DFT results

Sr3Mg4Y (space group P4/mmm) was studied in r²SCAN, where its softest optical mode frequency at q = 0 (negative if unstable) equals 54.63 cm-1.
RhCo6Pt (space group P-6m2) was studied in r²SCAN, where its C13 equals 148.6 GPa, its C33 equals 417.2 GPa, its C44 equals 85.08 GPa, its maximum site-projected spin moment equals 2.022 μ_B, its VRH Poisson's ratio equals 0.334 and its isotropic aggregate VP equals 5.478 km/s.
Within PET-OMat-S (machine-learned potential), TaVIr10 (space group Imm2) is found to have a softest optical mode frequency at q = 0 (negative if unstable) of 105.4 cm-1.
ZrMo2Se2Te4 (space group P3m1) was studied in r2SCAN+rVV10, where its calculated bandgap energy equals 0.00 eV.
Within LDA, SnHg4SeTe4 (space group Imm2) (remark: doubtful: it includes the strain energy of another functional's geometry) is found to have a ΔHf of -0.08 eV/atom.
Within GGA-PBEsol, La5CoSn (space group P4/mmm) (-3.6% (001) biaxial strain) is found to have a volume per atom of 27.0 Å³/atom.
Within HSE06+D3, C18H10S4 (space group P-1) (under 2 GPa pressure) is found to have a volume per atom of 10.9 Å³/atom.
Ag5Te2Se (space group C2/c) (+2.4% (001) biaxial strain) was studied in GGA-PBEsol, where its volume per atom equals 25.4 Å³/atom.
Within r²SCAN, CsNaBr2 (space group P4/nmm) (-0.75% biaxial strain in the (001) plane) is found to have a volume per atom of 37.8 Å³/atom.
Au2HfSe3 (space group C2/m) was studied in PET-OMat-S (machine-learned potential), where its ΔHf equals -0.59 eV/atom.
ordered Ta0.5Nb0.5N (space group P-3m1) was studied in AM05 (remark: doubtful: it includes the strain energy of another functional's geometry), where its ΔHf equals -1.31 eV/atom.
ordered ZrTaSi0.25Ge0.75 (space group Pm) was studied in vdW-DF2 (remark: doubtful: it includes the strain energy of another functional's geometry), where its ΔHf equals -0.41 eV/atom.
Within GGA-PBEsol, ZrMoSn2S8 (space group C2/m) is found to have a ΔHf of -0.70 eV/atom.
americium disulfide (AmS2) (space group P21/m) was studied in MS1 (remark: not the ground state), where its ΔHf equals -1.41 eV/atom.
AuIn2 (space group Fm-3m) was studied in LDA, where its electronic DOS in a window of about ±0.2 eV centered on the Fermi energy equals 0.343 states/eV per atom and its ⟨vF⟩ equals 11.66 10⁵ m/s.
Within rSCAN, ordered In0.5Ga0.5B2As3 (space group Cm) (-3% uniaxial deformation along [001]) is found to have a calculated bandgap energy of 0.31 eV.
Within HSE06+D3(BJ), IrSnS4 (space group P2/m) is found to have a ΔHf of -0.57 eV/atom.
Within rVV10, ordered V2NbMo0.5W0.5Se8 (space group Amm2) is found to have a maximum site-projected spin moment of 0.981 μ_B.
Within GGA-PBEsol, ScPdSn (space group P-62m) (-2% uniaxial strain along [0001]) is found to have an electronic DOS in a window of about ±0.2 eV centered on the Fermi energy of 0.398 states/eV per atom, an energy relative to the unstrained structure of 1.934 meV atom⁻¹ and a stress along the uniaxial loading direction (positive for tension) of -1.500 GPa.
Within PBEsol+SOC, D03 Fe3Ge (magnetic ordering: ferromagnetic) is found to have an electronic DOS in a window of about ±0.2 eV centered on the Fermi energy of 0.768 states/eV per atom, a maximum site-projected spin moment of 2.532 μ_B and a largest absolute orbital contribution to an atom's magnetic moment of 0.048 μ_B. As measured, Fe3Ge (Pm-3m) has an ordered moment of 2.2 μB (for Fe, by magnetisation measurements).
BaCrF6 (space group R-3m) (spins antiparallel between neighbouring (10-10) planes) was studied in r²SCAN, where its calculated bandgap energy equals 0.00 eV.
Within BEEF-vdW, Lu6ZnAl5 (space group Cmmm) (remark: doubtful: it includes the strain energy of another functional's geometry) is found to have a ΔHf of -0.36 eV/atom.
Within HSE, K2TaAlO6 (space group P4/mmm) (P4/mmm atomic arrangement with 67% mixed pairs) (remark: doubtful: it includes the strain energy of another functional's geometry) is found to have an E − E(Fm-3m ordering) of 15.73 meV atom⁻¹.
Within r²SCAN, Co2Pd6Ni (space group Fmmm) (+0.75% (001) biaxial strain) is found to have a net magnetization of 0.77 μB/atom.
Within HSE12s, CaYLi2Ga2 (space group P-3m1) is found to have an electronic DOS in a window of about ±0.2 eV centered on the Fermi energy of 0.520 states/eV per atom.
Y4V3GaO12 (space group P-1) was studied in r²SCAN, where its net magnetization equals 0.30 μB/atom.
C10H6N4O4 (space group Fmmm) (at 1 GPa) was studied in rVV10, where its softest optical mode frequency at q = 0 (negative if unstable) equals 86.50 cm-1.
Within MACE-MPA-0 (machine-learned potential), Hg7S2Te5 (space group R3m) (remark: without LO-TO splitting) is found to have a highest-frequency Γ mode without LO–TO splitting of 229 cm-1.
Within PET-OMAD-S (machine-learned potential), hafnium nitride (HfN) (space group P63/mmc) is found to have a volume per atom of 11.3 Å³/atom. In experiments on HfN (Fm-3m), the volume is 11.53 Å³/atom (diffraction).
LaAuIn5 (space group P4/mmm) was studied in r2SCAN+SOC, where its volume per atom equals 25.5 Å³/atom.
uranium borocarbide (UBC) (space group Cmcm) (+1.6% (001) biaxial strain) was studied in r²SCAN, where its volume per atom equals 12.0 Å³/atom.
Within HSE, Pd4NiCoSn2 (space group Pmmm) is found to have a volume per atom of 15.2 Å³/atom.